Calculated properties

| crystal | symmetry | case | theory | remark | result | observed |
|---|---|---|---|---|---|---|
| AuSi4P2 | C2/m | - | DFT (PBEsol) | - | enthalpy of formation 0.01 eV atom⁻¹ | - |
| Zn4S2SeTe | P3m1 | uniaxial [0001] strain of +2% | GLLB-SC | - | m_h* (harmonic average over directions) 0.303 m_0 | - |
| MgLi2SiS4 | Ama2 | - | HSE03 | - | calculated bandgap 0.65 eV | - |
| C8H10BrNO | P-1 | - | r²SCAN+D3(BJ) | - | volume 9.5 Å3/atom | volume = 10.09 Å³/atom (295 K, diffraction) |
| Nb2Co3Ge | P63/mmc | - | HISS | - | average DOS within approximately ±0.4 eV of the Fermi level 0.600 states/eV per atom | - |
| BiCs6SbS6 | R3m | - | DFT (r2SCAN) | - | calculated smallest direct gap 2.534 eV | - |
| RuHfBr6 | P-31m | - | r²SCAN+rVV10 | - | volume 28.4 Å3/atom | - |
| Y2ScNbO7 | Cmcm | - | hybrid DFT (HSE06) | - | calculated smallest direct gap 4.396 eV | - |
| Ruddlesden-Popper strontium orthotitanate | - | +1% isotropic strain within the (001) plane | CHGNet 0.3.0 (machine-learned potential) | - | volume 14.1 Å3/atom | unstrained Sr2TiO4 (I4/mmm): volume = 13.58 Å³/atom (diffraction) |
| lanthanum bismuthide (LaBi) | P4/mmm | under 6 GPa | DFT (r2SCAN) | doubtful | Fermi-surface average of v_F 3.914 10⁵ m/s | - |
| KO | Cmce | -1.5% uniaxial strain along [100] | PET-MAD-S 1.6+D3(BJ) (machine-learned potential) | - | strain-induced change in total energy 0.725 meV atom⁻¹; tension-positive uniaxial stress -0.840 GPa | - |
| SnMoS4 | - | sheet | hybrid DFT (HSE06) | - | calculated smallest direct gap 0.358 eV | - |
| Ag4InGa | Cmcm | -1% biaxial strain in the (100) plane | DFT (r2SCAN) | - | lattice constant a 8.706 angstrom; b lattice parameter 10.88 angstrom; lattice parameter c 4.524 angstrom; theoretical density 9.548 g cm⁻³; nearest-neighbor distance averaged over all atoms 2.774 angstrom; shortest center-to-vertex distance in the Ga coordination polyhedron 2.638 angstrom | - |
| NiFe2TiO6 | R3 | - | DFT (r2SCAN) | - | net magnetization 0.80 Bohr magnetons per atom | - |
| Lu2NO | R-3m | - | BEEF-vdW | - | average DOS within approximately ±0.2 eV of the Fermi level 0.226 states/eV per atom; Fermi-surface average of v_F 8.383 10⁵ m/s | - |
| HfPbLa2O6 | R3 | - | hybrid DFT (HSE06) | - | theoretical density 7.776 g cm⁻³; nearest-neighbor distance averaged over all atoms 2.181 angstrom; lattice constant a 5.999 angstrom; lattice parameter c 15.61 angstrom; mean Hf-site bond distance (CN = 6) 2.099 angstrom | - |